- NbPt2 (Immm), +3% uniaxial strain parallel to [010]: r2SCAN+SOC mean atomic volume 16 Å3/atom [measured: unstrained NbPt2 (Immm): volume = 15.60 Å³/atom (diffraction)]
- LiMgBi (R-3m): DFT (PBEsol) calculated lowest direct band-gap energy E_dir 0.707 eV [measured: LiMgBi (antifluorite type, F-43m): band gap = 0.4 eV]
- Y2Zn6In (P-3m1): BEEF-vdW (remark: doubtful: it includes the strain energy of another functional's geometry) E_form -0.3 eV/atom
- α-krypton(II) fluoride, at p = 4 GPa: HSE06+BSE lowest direct exciton binding energy 3.949 eV, optical gap (lowest bright exciton) 2.497 eV
- POCl (P4/nmm): HSE06+D3 calculated band gap E_g 1.8 eV
- Cd2Hg2ZnSe5 (Cm): LC-ωPBE calculated lowest direct band-gap energy E_dir 5.359 eV
- ScRhNiHg (F-43m): PET-OMat-S (machine-learned potential) mean atomic volume 16 Å3/atom
- CdSiAsP (I212121), at the lattice parameters of ZnSiAsP: DFT (PBEsol) (remark: without LO-TO splitting) highest optical phonon frequency at Γ 533 cm^-1
- MgCd2HgS4 (I-42m), -1% biaxial strain in the (001) plane: mBEEF E_strained − E_unstrained 1.064 meV atom⁻¹, ⟨σ_∥⟩ (tension positive) -0.566 GPa
- Zn4S3Se (Pmm2): DFT (r2SCAN) lowest Γ-point phonon frequency excluding acoustic modes (imaginary reported as negative) 69.93 cm^-1, mean clamped-ion dielectric constant 5.671, polarization-averaged long-wavelength refractive index 2.381
- MoPd3Zn2 (P4/mmm): MACE-MPA-0 (machine-learned potential) lowest Γ-point phonon frequency excluding acoustic modes (imaginary reported as negative) 75.83 cm^-1
- Ti3Te2Se (R32): optB88-vdW compression modulus 96 GPa
- CdIn2SnO6 (R3): DFT-LDA electron effective mass 0.16 m_0
- Be2Si2Bi3Sb (C2): DFT (r2SCAN) calculated lowest direct band-gap energy E_dir 0.772 eV
- MgBeGe2P4 (I-4), +2% isotropic strain within the (110) plane: DFT (PBEsol) lowest Γ-point phonon frequency excluding acoustic modes (imaginary reported as negative) 113.1 cm^-1
- 2H-tungsten(IV) selenide, -3% uniaxial strain parallel to [0001]: r2SCAN+D3(BJ) lowest Γ-point phonon frequency excluding acoustic modes (imaginary reported as negative) 28.14 cm^-1, Tr(κ_L)/3 at 300 K 39.71 W m⁻¹ K⁻¹, κ_ph(300 K) perpendicular to the c axis 56.79 W m⁻¹ K⁻¹, κ_ph ∥ c at 300 K 5.540 W m⁻¹ K⁻¹, mean phonon thermal conductivity κ_ph at 300 K, excluding phonon-isotope scattering 43.08 W m⁻¹ K⁻¹ [measured: unstrained WSe2 (P63/mmc): thermal conductivity = 40 W/(m K) (in the basal plane, 295 K, time-domain thermoreflectance), thermal conductivity = 2.2 W/(m K) (along c, 295 K, time-domain thermoreflectance)]